DFT (r2SCAN) predicts that GdCmZr2O7 [Imma] has a Cm 5f orbital occupancy per atom of 7.1, a centre of the filled Cm 5f band with respect to the valence band maximum of -1.05 eV, a 4d orbital population per Zr atom (occupied states) of 1.7, a mean energy of the filled zirconium 4d states measured from the valence band edge of -3.74 eV, a 2p orbital population per O atom (occupied states) of 4.9 and a mean energy of the filled oxygen 2p states measured from the valence band edge of -2.68 eV.

DFT (r2SCAN) gives Sr2Pd5Cu5 [Pmmm] a shear modulus of 49.8 GPa, a Young's modulus E of 130 GPa, a Poisson's ratio of 0.31, a density ρ of 8.31 g/cm³, a hydrostatic bulk modulus of 111 GPa and an A^U of 0.06.

DFT (r2SCAN) predicts that Rb2Am3O6 [C2/m] has a theoretical band gap of 0.00 eV.

DFT (r2SCAN) predicts that K6SnF12 [R-3] has an average Bader charge of K of 0.90 e, an average Bader charge of Sn of 2.82 e and an average Bader charge of F of -0.69 e.

r2SCAN+U gives Pb4FeSb3O13 [R3m] a 6s orbital population per Pb atom (occupied states) of 1.8, a mean energy of the filled lead 6s states measured from the valence band edge of -5.50 eV, a 6p orbital population per Pb atom (occupied states) of 1.0, a mean energy of the filled lead 6p states measured from the valence band edge of -3.11 eV, a 3d orbital population per Fe atom (occupied states) of 5.6 and a mean energy of the filled iron 3d states measured from the valence band edge of -5.58 eV.

r2SCAN+rVV10 predicts that GST415 [Immm] has a density of states at the Fermi level of 0.41 per eV per atom.

r2SCAN+U gives La5Mo4O16 [P1] a magnetization M of 0.12 μ_B/atom.

DFT (r2SCAN) predicts that Cu2PdGeSe4 [I-42m] has a R(450 nm) of 19 %, a R(550 nm) of 22 %, a R(633 nm) of 33 % and a R(650 nm) of 34 %.

r2SCAN+rVV10 predicts that MgSn3Cl8 [C222] has an average Bader charge of Mg of 1.74 e, an average Bader charge of Sn of 1.35 e and an average Bader charge of Cl of -0.72 e.

r2SCAN shifted to the HSE06 gap predicts that CeAgVO5 [C2/c] has a refractive index along a* (λ = 589 nm) of 2.08, a b-axis refractive index at 589 nm of 2.15 and a refractive index for 589 nm light polarised parallel to the c-axis of 2.25.

hybrid DFT (HSE06) gives Ag2CuAlF6 [C2/m] a theoretical min. direct gap of 3.07 eV and a bandgap calculated with spin–orbit coupling (SOC) of 3.01 eV.

DFT (r2SCAN) gives bismuth trioxide [Pbcn] a bulk elastic modulus of 32 GPa. Experiment gives Bi2O3 (alpha, monoclinic, P21/c) a bulk modulus of 85.4 GPa (powder, 300 K, high-pressure synchrotron XRD).

r2SCAN+rVV10 gives BaPtAs2 [Cm] a density of states at the Fermi level of 0.11 per eV per atom.

r2SCAN with spin–orbit coupling gives CsAcMnSe3 [Cmcm] a magnetocrystalline anisotropy constant of 0.087 MJ/m³ and a magnetocrystalline energy of 0.11 meV per magnetic atom.

DFT (r2SCAN) gives SrRh2Ge [Cmcm] a shear modulus of 44.9 GPa, a Young's modulus E of 119 GPa, a Poisson's ratio of 0.32, a density ρ of 7.67 g/cm³, a hydrostatic bulk modulus of 111 GPa and an A^U of 0.22.

r2SCAN+rVV10 predicts that BaSn6Bi2 [C2/m] has an elastic constant C46 of 7.1 GPa.